Simulation summary

| compound | symmetry | system | method | remark | result | measured |
|---|---|---|---|---|---|---|
| Pb<sub>4</sub>GeS<sub>2</sub>Se<sub>3</sub> | No. 166 | on the lattice of Pb4SnS2Se3 | DFT-HSE06 | - | theoretical bandgap 0.80 eV | - |
| TaNb3Pt2Si4 | Cm | - | DFT-HSE06 | - | E<sub>form</sub> -0.84 eV per atom | - |
| Cs3AuGe4 | Pmmn | -1.2% biaxial strain in the (001) plane | DFT-PBEsol | - | volume per atom 34.4 A^3/atom | unstrained Cs3AuGe4 (Pmmn): volume 35.69 Å³/atom (diffraction) |
| Sr<sub>4</sub>PBiS | No. 107 | at 3 GPa | PBEsol+D3(BJ) | - | harmonic mean of the directional hole effective masses 0.443 m_e | - |
| Sr<sub>2</sub>Pd<sub>4</sub>As<sub>3</sub>Sb | No. 115 | - | N12 | - | theoretical bandgap 0.00 eV | - |
| NbNi | No. 123 | - | AM05 | - | E<sub>form</sub> -0.16 eV per atom | NbNi (phase not stated): formation enthalpy -45.2 kJ/mol |
| FeCu<sub>7</sub> | No. 139 | on the lattice of FePd7 | PBEsol+SOC | - | density of states within about 0.2 eV of the Fermi energy 0.704 states/eV per atom; maximum site-projected spin moment 3.003 Bohr magnetons; highest atom-resolved orbital moment m<sub>L</sub> in absolute value 0.109 Bohr magnetons | - |
| UAsS | No. 139 | - | DFT-HSE06 | doubtful: it includes the strain energy of another functional's geometry | E<sub>form</sub> -1.51 eV per atom | - |
| MgSc<sub>3</sub>S | No. 65 | - | DFT-r2SCAN | - | E<sub>form</sub> -0.79 eV per atom | - |
| C12H14MnN4O14 | P-1 | at 0.5 GPa | PBE0-1/3 | - | magnetic moment per atom 0.11 μ_B/atom | - |
| Zr<sub>3</sub>Si<sub>5</sub>C<sub>6</sub>Ge<sub>2</sub> | No. 156 | - | DFT-HSE06 | - | theoretical bandgap 0.00 eV | - |
| rorisite (CaFCl) | - | +1.2% biaxial strain in the (001) plane | DFT-r2SCAN | - | volume per atom 17.3 A^3/atom | unstrained CaFCl (P4/nmm): volume 17.23 Å³/atom (diffraction) |
| In<sub>3</sub>CdBi | No. 11 | - | AM05 | doubtful: it includes the strain energy of another functional's geometry | E<sub>form</sub> 0.02 eV per atom | - |
| In<sub>2</sub>Ge | No. 225 | - | PET-MAD-S 1.6 (machine-learned potential) | - | C<sub>11</sub> 40.22 GPa; C<sub>12</sub> 38.42 GPa; C<sub>44</sub> -14.38 GPa | - |
| C<sub>5</sub>H<sub>7</sub>I<sub>2</sub>N<sub>5</sub> | No. 62 | - | sX-LDA | - | theoretical bandgap 2.60 eV | - |
| Y<sub>2</sub>NiAl<sub>4</sub>Ge<sub>2</sub> | No. 139 | -1.2% biaxial strain in the (110) plane | DFT-r2SCAN | - | strain energy per atom 3.990 meV per atom; avg. in-plane stress (+ = tension) -2.952 GPa | - |
| C<sub>2</sub>N<sub>4</sub>O<sub>4</sub>Te<sub>3</sub> | No. 15 | - | HSEsol | - | theoretical direct band gap 1.291 eV | - |
| Ga<sub>3</sub>Al<sub>5</sub>PAs<sub>7</sub> | No. 160 | - | DFT-HSE06 | - | theoretical bandgap 1.98 eV | - |
| La2Cu2AlInGa4 | Pmm2 | - | DFT-HSE06 | without LO-TO splitting | highest optical phonon frequency at Γ 270 cm-1 | - |
| CaHgZnSi2 | I-4m2 | - | MACE-MPA-0 (machine-learned potential) | - | volume per atom 20.3 A^3/atom | - |
| TaPt2 | Immm | - | PET-OMat-S (machine-learned potential) | - | G<sub>H</sub> 108.0 GPa; Hill Young's modulus E<sub>H</sub> 282.8 GPa; Poisson's ratio from the Hill-averaged bulk and shear moduli 0.309; longitudinal acoustic velocity (polycrystalline average) 4.455 km/s; transverse wave speed c<sub>T</sub> in a polycrystalline solid 2.344 km/s; θ<sub>D</sub> from the mean sound velocity 309.2 K | - |
| Al<sub>4</sub>InGaP<sub>4</sub>As<sub>2</sub> | No. 8 | +4.5% uniaxial strain along [001] | GFN1-xTB (tight binding) | - | volume per atom 22.8 A^3/atom | - |
| SrSc2S4 | I422 | - | PET-MAD-S 1.6 (machine-learned potential) | without LO-TO splitting | highest optical phonon frequency at Γ 399 cm-1 | - |
| CsRb<sub>2</sub>CdF<sub>5</sub> | No. 71 | - | DFT-PBEsol | - | volume per atom 20.7 A^3/atom | - |
| V<sub>3</sub>MoC<sub>4</sub> | No. 123 | - | HSEsol | - | theoretical bandgap 0.00 eV | - |
| NaSO<sub>4</sub> | No. 2 | - | DFT-PBEsol | - | volume per atom 13.0 A^3/atom | volume 12.66 Å³/atom (150 K, diffraction) |
| La<sub>4</sub>GeSi<sub>3</sub> | No. 25 | +0.75% biaxial strain in the (001) plane | DFT-r2SCAN | - | largest La–ligand distance in the first coordination shell 3.340 Å; relative change in the (001) interplanar spacing -0.429 % | - |
| Gd2S3-type scandia | - | - | DFT-HSE06 | - | theoretical bandgap 4.04 eV | Sc2O3 (bixbyite, Ia-3): band gap 6.3 eV |
| EuGe2-type barium disilicide | - | +0.75% biaxial strain in the (11-20) plane | PET-OMat-S (machine-learned potential) | - | strain energy per atom 0.737 meV per atom; avg. in-plane stress (+ = tension) 0.623 GPa | - |
| ZrTaHf<sub>6</sub> | No. 38 | - | DFT-r2SCAN | - | θ<sub>D</sub> from the mean sound velocity 206.7 K | - |
| ScMn<sub>3</sub>Ag<sub>12</sub> | No. 123 | - | MACE-MPA-0 (machine-learned potential) | not the ground state; without LO-TO splitting | highest optical phonon frequency at Γ 170 cm-1 | - |
| RbPbAs | No. 186 | - | PET-MAD-S 1.6+D3(BJ) (machine-learned potential) | - | volume per atom 34.4 A^3/atom | - |